Simulation summary

formula & symmetry & case & theory & remark & result & measured \\
\hline
Na3HTe & Pm-3m & - & r2SCAN, averaged at 300 K & - & average effective mass of holes 0.86 m_0 & - \\
hexagonal As₂Au₃Ca₃In & P-62m & - & r²SCAN & - & heat of formation -0.88 eV/atom & - \\
monoclinic BaCoH₆Li & Cm & - & r²SCAN & - & total (electronic + ionic) dielectric constant 9.0 & - \\
orthorhombic AgRbTe & Pnma & - & r²SCAN & - & electronic contribution to the dielectric constant from r2SCAN 7.00 & - \\
trigonal F₆GeHg₃S₂ & P-3m1 & - & r2SCAN+D4 & - & magnetic moment per atom 0.00 μB per atom & - \\
rhombohedral CoNiO₆Y₂ & R-3 & - & r2SCAN+U & - & site magnetic moment (max.) 1.55 μB; saturation magnetic polarisation Js 0.33 T; magnetic energy difference ΔE = E_other − EFM (lowest-energy other order) 39 meV per magnetic atom & - \\
orthorhombic AlB₂Ru₂ & Cmmm & - & r²SCAN & - & theoretical density 7.93 g/cm^3; cohesive energy Ec 6.09 eV/atom; density of states at the Fermi level 0.319 per eV per atom & - \\
rhombohedral ordered Ba₂NBr₀.₈Cl₀.₂ & R-3m & - & HSE06 & - & calculated band gap 1.91 eV & - \\
tetragonal Ga₂MgSc₂ & P4/mbm & - & r²SCAN & - & Fermi speed 3.75 10⁵ m/s & - \\
NaCdP & P4/nmm & - & r2SCAN+rVV10 with independent particles and HSE06's gap, at long wavelengths & - & long-wavelength birefringence in the independent-particle approximation 0.164; zero-frequency IPA refractive index n(0) 3.03 & - \\
Li9Ag3Sb4 & P-43m & - & r²SCAN & - & heaviest directional mass among electrons and holes 0.61 m_0 & - \\
orthorhombic ClPS & Cmce & - & r2SCAN+D4 & - & theoretical density 1.90 g/cm^3; energy relative to competing phases 50 meV/atom & - \\
NaTh2Se4S2 & Immm & - & r2SCAN+rVV10 & - & solar absorption efficiency of a flat surface 62 %; LSPR quality factor −ε′/ε″ (λ = 633 nm) 0.00; optical reflectance for 633 nm light 37 % & - \\
ScPdP & F-43m & - & r2SCAN, of the electrons alone, at long wavelengths & - & birefringence δ 0.000; refr. index 3.841 & - \\
ThZr(CN2)N2 & R3m & - & r²SCAN & - & mean atomic volume 15.9 Å³/atom & - \\
monoclinic AlNaS₂ & C2/c & - & r2SCAN+rVV10 & - & heat of formation -1.42 eV/atom & - \\
ThCo & Cmcm & - & r²SCAN & - & mean atomic volume 20.4 Å³/atom & volume = 21.16 Å³/atom (diffraction) \\
hexagonal P₃RaW₃ & P6₃/m & - & r2SCAN, from the Fermi surface & - & average unscreened plasma frequency 1.91 eV & - \\
cubic B₆Tl & Pm-3m & - & r²SCAN & - & mean atomic volume 10.9 Å³/atom & - \\
MgCN2 & R-3m & - & r2SCAN+rVV10 & - & total (electronic + ionic) dielectric constant 7.9 & - \\
hexagonal Ge₃KO₉Ta & P-6c2 & gap: HSE06, wavelength: 589, thickness: 500 & an independent-particle absorption spectrum (r2SCAN+rVV10, shifted to HSE06's gap) & - & calculated offset of the absorption edge above Eg 0.33 eV; refractive index at 589 nm 1.74; Δn at 589 nm 0.034 & - \\
tetragonal HfMgZr & P4/nmm & - & r2SCAN, at 300 K with vibrations & - & r2SCAN volume at 300 K including vibrational effects 22.83 Å³/atom & - \\
In(NO2)Cl2 & C2/c & - & rev-vdW-DF2 & - & magnetic moment per atom 0.00 μB per atom & - \\
TbTl9 & P4/mmm & - & r²SCAN & 4f moments left out & magnetic moment per atom 0.00 μB per atom & - \\